First-principles data

Calculations on ScGe2SbTe5 (P3m1) ((0001)-plane biaxial strain: +2%) with rev-vdW-DF2 yield a unit-cell edge length a of 4.299 angstrom, a lattice parameter c of 16.77 angstrom, a density of 5.877 g/cm³, a mean distance to the closest neighbouring atom of 2.950 angstrom, a minimum first-shell distance around Sc of 2.907 angstrom and a longest Sc–neighbour distance in the first coordination sphere of 3.033 angstrom. With GGA-PBE, we obtain for Pb3S2Se (Cm) a unit-cell edge length a of 6.087 angstrom, a unit-cell parameter b of 18.24 angstrom, a lattice parameter c of 4.299 angstrom, a density of 7.513 g/cm³ and a mean distance to the closest neighbouring atom of 2.988 angstrom. With r²SCAN, we obtain for ZrNbTa2Si2 (Amm2) (under 6 GPa) a unit-cell edge length a of 4.551 angstrom, a unit-cell parameter b of 3.572 angstrom, a lattice parameter c of 12.25 angstrom, a density of 10.05 g/cm³, a mean distance to the closest neighbouring atom of 2.581 angstrom and a mean distance d_avg of the 12 nearest atoms from the Nb site of 2.919 angstrom. With GGA-PBEsol, we obtain for Mg (Im-3m) a unit-cell edge length a of 3.555 angstrom, a density of 1.797 g/cm³ and a mean distance to the closest neighbouring atom of 3.078 angstrom. When Mg (P63/mmc) is measured, the density is 1.74 g/cm³ (cast). Calculations on ScHO2 (Cmc21) with r²SCAN+D3(BJ) yield a unit-cell edge length a of 3.249 angstrom, a unit-cell parameter b of 12.78 angstrom, a lattice parameter c of 4.033 angstrom, a density of 3.093 g/cm³, a mean distance to the closest neighbouring atom of 1.536 angstrom and a minimum first-shell distance around Sc of 2.075 angstrom. When ScHO2 (orthorhombic, Cmcm) is measured, the density is 3020 kg/m³. With GGA-PBE, we obtain for a sheet of TaS2 a unit-cell edge length a of 3.377 angstrom, a mean distance to the closest neighbouring atom of 2.481 angstrom and a z_max − z_min of the atomic positions of 3.068 angstrom. Calculations on GaNbO4 (Cmmm) with GGA-PBEsol yield a unit-cell edge length a of 6.481 angstrom, a unit-cell parameter b of 6.690 angstrom, a lattice parameter c of 3.014 angstrom, a density of 5.760 g/cm³ and a mean distance to the closest neighbouring atom of 1.975 angstrom. With GGA-PBEsol, we obtain for Pb2BiVO6 (P4/mmm) (remark: not the ground state) a unit-cell edge length a of 4.152 angstrom, a lattice parameter c of 8.125 angstrom, a density of 9.133 g/cm³ and a mean distance to the closest neighbouring atom of 2.119 angstrom. Calculations on BaSrHf2O6 (Pmm2) (at 3 GPa) with GGA-PBEsol yield a unit-cell edge length a of 4.098 angstrom, a unit-cell parameter b of 8.195 angstrom, a lattice parameter c of 4.098 angstrom, a density of 8.178 g/cm³ and a mean distance to the closest neighbouring atom of 2.210 angstrom. With GGA-PBE, we obtain for TiNiSi4 (Amm2) a unit-cell edge length a of 3.611 angstrom, a unit-cell parameter b of 3.557 angstrom, a lattice parameter c of 12.64 angstrom, a density of 4.478 g/cm³, a mean distance to the closest neighbouring atom of 2.466 angstrom and a minimum first-shell distance around Ni of 2.440 angstrom. Calculations on Sc2Ge2Te5 (P-3m1) (+1.5% biaxial strain in the (0001) plane) with rev-vdW-DF2 yield a unit-cell edge length a of 4.232 angstrom, a lattice parameter c of 16.88 angstrom, a density of 5.539 g/cm³, a mean distance to the closest neighbouring atom of 2.931 angstrom, a minimum first-shell distance around Te of 2.855 angstrom and a longest Te–neighbour distance in the first coordination sphere of 3.081 angstrom. With r²SCAN, we obtain for Pb3CdSn2S6 (Cmmm) (+1.5% biaxial strain in the (100) plane) a unit-cell edge length a of 5.851 angstrom, a unit-cell parameter b of 17.67 angstrom, a lattice parameter c of 5.962 angstrom, a density of 6.269 g/cm³, a mean distance to the closest neighbouring atom of 2.819 angstrom and a minimum first-shell distance around Pb of 2.871 angstrom. Calculations on OsAgS3 (R3c) ((0001)-plane biaxial strain: +1%) with GGA-PBE yield a unit-cell edge length a of 6.356 angstrom, a lattice parameter c of 15.64 angstrom, a density of 7.181 g/cm³, a mean distance to the closest neighbouring atom of 2.364 angstrom, a minimum first-shell distance around Ag of 2.510 angstrom and a longest Ag–neighbour distance in the first coordination sphere of 2.630 angstrom. Calculations on ordered InSe0.5S0.5 (P-3m1) ((0001)-plane biaxial strain: -1.5%) with PBE+D3(BJ) yield a unit-cell edge length a of 3.897 angstrom, a lattice parameter c of 16.62 angstrom, a density of 5.176 g/cm³, a mean distance to the closest neighbouring atom of 2.584 angstrom, a minimum first-shell distance around Se of 2.631 angstrom and a longest Se–neighbour distance in the first coordination sphere of 2.631 angstrom. With r²SCAN, we obtain for Pb4Zr2Sb2O13 (Imm2) (-3.6% uniaxial strain parallel to [100]) a unit-cell edge length a of 7.273 angstrom, a unit-cell parameter b of 7.625 angstrom, a lattice parameter c of 10.86 angstrom, a density of 8.068 g/cm³, a mean distance to the closest neighbouring atom of 2.074 angstrom and a minimum first-shell distance around O of 1.957 angstrom. Calculations on Zr5Ge3 (P63/mcm) with GGA-PBEsol yield a unit-cell edge length a of 8.016 angstrom, a lattice parameter c of 5.552 angstrom, a density of 7.245 g/cm³, a mean distance to the closest neighbouring atom of 2.748 angstrom, a minimum first-shell distance around Ge of 2.738 angstrom and a longest Ge–neighbour distance in the first coordination sphere of 3.302 angstrom. When it is measured, a = 7.99 Å and the density is 7.29 g/cm³ (Mn5Si3 type, x-ray density). With r²SCAN, we obtain for Ca3Hf3Cd2C2 (P-4m2) (-3% biaxial strain in the (001) plane) a unit-cell edge length a of 4.533 angstrom, a lattice parameter c of 9.966 angstrom, a density of 7.334 g/cm³, a mean distance to the closest neighbouring atom of 2.487 angstrom, a minimum first-shell distance around C of 2.177 angstrom and a longest C–neighbour distance in the first coordination sphere of 2.806 angstrom. Calculations on RbFeAs3O9 (P-6c2) with PBE+U yield a unit-cell edge length a of 7.191 angstrom and a lattice parameter c of 10.43 angstrom. Calculations on TiWN2 (R-3m) (under 1.5 GPa) with GGA-PBEsol yield a unit-cell edge length a of 2.974 angstrom, a lattice parameter c of 14.99 angstrom, a density of 11.27 g/cm³, a mean distance to the closest neighbouring atom of 2.107 angstrom, a minimum first-shell distance around Ti of 2.090 angstrom and a longest Ti–neighbour distance in the first coordination sphere of 2.090 angstrom. With GGA-PBEsol, we obtain for Ti6GaAs (P-6m2) ((0001)-plane biaxial strain: +1%) a unit-cell edge length a of 5.663 angstrom, a lattice parameter c of 4.527 angstrom, a density of 5.703 g/cm³, a mean distance to the closest neighbouring atom of 2.775 angstrom, a minimum first-shell distance around Ga of 2.782 angstrom and a longest Ga–neighbour distance in the first coordination sphere of 2.832 angstrom. With GGA-PBEsol, we obtain for Mn (Im-3m) a unit-cell edge length a of 2.757 angstrom, a density of 8.704 g/cm³, a mean distance to the closest neighbouring atom of 2.388 angstrom, a minimum first-shell distance around Mn of 2.388 angstrom and a longest Mn–neighbour distance in the first coordination sphere of 2.388 angstrom. Experimentally, Mn (alpha, I-43m) has a density of 7.44 g/cm³ (293 K). Calculations on Zr2VRu3Si3 (Amm2) (-4.5% uniaxial strain parallel to [100]) with GGA-PBEsol yield a unit-cell edge length a of 3.474 angstrom, a unit-cell parameter b of 11.28 angstrom, a lattice parameter c of 6.723 angstrom, a density of 7.824 g/cm³, a mean distance to the closest neighbouring atom of 2.494 angstrom and a minimum first-shell distance around Zr of 2.721 angstrom. With GGA-PBE, we obtain for InGaAl2N4 (Cm) a unit-cell edge length a of 11.95 angstrom, a unit-cell parameter b of 3.252 angstrom, a lattice parameter c of 5.657 angstrom, a density of 5.023 g/cm³, a mean distance to the closest neighbouring atom of 1.944 angstrom and an interaxial angle β in the conventional cell of 117.7 degrees. Calculations on beta′-MoO3 (P21/c) ((001)-plane biaxial strain: +0.5%) with GGA-PBEsol yield a unit-cell edge length a of 7.291 angstrom, a unit-cell parameter b of 7.688 angstrom, a lattice parameter c of 10.70 angstrom, a density of 4.346 g/cm³, a mean distance to the closest neighbouring atom of 1.769 angstrom and a minimum first-shell distance around O of 1.731 angstrom. Experiment gives MoO3 (P21/c) a = 7.425 Å (neutron powder diffraction, on the paper's own axes). Experiment gives unstrained MoO3 (molybdite, orthorhombic, Pnma) a density of 4.692 g/cm³ (294 K). With DFT-LDA, we obtain for Fe3CoPtNi (P3m1) ((0001)-plane biaxial strain: -1.5%) a unit-cell edge length a of 3.902 angstrom, a lattice parameter c of 5.010 angstrom, a density of 12.07 g/cm³, a mean distance to the closest neighbouring atom of 2.345 angstrom, a minimum first-shell distance around Pt of 2.500 angstrom and a longest Pt–neighbour distance in the first coordination sphere of 2.719 angstrom. Calculations on Al2Cu (P-3m1) (-1.2% biaxial strain in the (0001) plane) with GGA-PBE yield a unit-cell edge length a of 2.825 angstrom, a lattice parameter c of 6.294 angstrom, a density of 4.487 g/cm³, a mean distance to the closest neighbouring atom of 2.578 angstrom, a minimum first-shell distance around Cu of 2.578 angstrom and a longest Cu–neighbour distance in the first coordination sphere of 2.825 angstrom. When unstrained Al2Cu (θ, tetragonal, I4/mcm) is measured, the density is 4.34 g/cm³. With GGA-PBE, we obtain for chalcopyrite CuAlS2 (+2% uniaxial strain parallel to [001]) a unit-cell edge length a of 5.308 angstrom, a lattice parameter c of 10.78 angstrom, a density of 3.382 g/cm³, a mean distance to the closest neighbouring atom of 2.300 angstrom, a minimum first-shell distance around Al of 2.289 angstrom and a longest Al–neighbour distance in the first coordination sphere of 2.289 angstrom. Measurements on unstrained CuAlS2 (chalcopyrite, I-42d) find a = 5.323, c = 10.44 Å (298 K) and a density of 3.47 g/cm³. With PBE+U, we obtain for FeHfNb2O8 (P2) a unit-cell edge length a of 4.855 angstrom, a unit-cell parameter b of 5.809 angstrom, a lattice parameter c of 5.171 angstrom and an interaxial angle β in the conventional cell of 90.60 degrees. Calculations on Ti2TaPd3Ge3 (Amm2) with GGA-PBE yield a unit-cell edge length a of 3.776 angstrom, a unit-cell parameter b of 11.43 angstrom, a lattice parameter c of 6.641 angstrom, a density of 9.433 g/cm³ and a mean distance to the closest neighbouring atom of 2.571 angstrom. With GGA-PBEsol, we obtain for TaCoAl (Cmmm) a unit-cell edge length a of 3.795 angstrom, a unit-cell parameter b of 11.89 angstrom, a lattice parameter c of 3.692 angstrom, a density of 10.64 g/cm³ and a mean distance to the closest neighbouring atom of 2.647 angstrom. With GGA-PBE, we obtain for GaB5N5P (P3m1) ((0001)-plane biaxial strain: +2.4%) a unit-cell edge length a of 2.846 angstrom, a lattice parameter c of 13.90 angstrom, a density of 3.826 g/cm³, a mean distance to the closest neighbouring atom of 1.631 angstrom, a minimum first-shell distance around P of 1.834 angstrom and a longest P–neighbour distance in the first coordination sphere of 1.969 angstrom. Calculations on ordered In0.5Ga1.5O3 (R3) ((0001)-plane biaxial strain: -0.8%) with GGA-PBEsol yield a unit-cell edge length a of 5.094 angstrom, a lattice parameter c of 13.79 angstrom, a density of 6.750 g/cm³, a mean distance to the closest neighbouring atom of 1.948 angstrom, a minimum first-shell distance around O of 1.922 angstrom and a longest O–neighbour distance in the first coordination sphere of 2.259 angstrom.